Computed values

* SnSi7 [Cm]: r²SCAN calculated band gap 0.5 eV
* monoclinic IrPt3Si4 [Pm, no. 6]: LDA (remark: doubtful: it includes the strain energy of another functional's geometry) energy of formation -0.7 eV/atom
* monoclinic YInGa2N4 [Cm, no. 8]: WC mean electron mass 0.10 m_e
* Ge3N4 [I-43d]: GGA-PBE energy relative to the P31c structure 64.16 meV/atom
* orthorhombic CuO [Cmce, no. 64]: r2SCAN+rVV10 density 6.659 g/cm³, mean distance to the nearest neighbour 1.960 Å, lattice constant a 3.919 Å, lattice constant b 5.166 Å, lattice constant c 7.838 Å, mean distance from the Cu site to its 4 nearest neighbours 1.961 Å; vs experiment: CuO (C2/c): density 6.4 g/cm³ (293 to 298 K)
* Janus SnSSe [P3m1]: PBE+D3(BJ) bulk modulus 36 GPa
* Tl2DyCuCl6 [Fm-3m]: GGA-PBEsol energy of formation -1.4 eV/atom
* CdZnSe2 [P-4m2]: GGA-PBEsol volume 25 Å³/atom
* Heusler Co2MnGa: LDA net moment 1.0 μB/atom; vs experiment: saturation moment per atom 1.012 μB (L21 full Heusler (Cu2MnAl type), magnetometry)
* tetragonal Ga6InAlN8 [P-42m, no. 111], -0.5% (001) biaxial strain: PET-OMAD-S (machine-learned potential) energy relative to the unstrained cell 0.411 meV/atom, mean in-plane stress, positive in tension -1.157 GPa
* tetragonal Mn2AuIn [P4/mmm, no. 123]: MACE-MPA-0 (machine-learned potential) energy of formation 0.1 eV/atom
* tetragonal Cu2TlInSe4 [I-4, no. 82], under uniaxial strain of +2.4% in the [001] direction: GGA-PBE volume 26 Å³/atom
* BaIn4Si3 [P4/mmm], +1.6% uniaxial strain along [100]: GGA-PBE lattice constant c 9.294 Å, density 5.344 g/cm³, mean distance to the nearest neighbour 2.869 Å, shortest distance from Ba to its first shell of neighbours 3.577 Å, longest distance from Ba to its first shell of neighbours 3.819 Å, mean transverse strain -0.712 %
* rhombohedral Ge2SeTe [R-3m, no. 166]: LDA volume 23 Å³/atom
* trigonal Hg2ZnCd3SSe5 [P3m1, no. 156]: PET-OMAD-S (machine-learned potential) energy of formation -0.4 eV/atom
* Zn3SeTe2 [I-4m2]: GGA-PBEsol elastic Debye temperature 236.8 K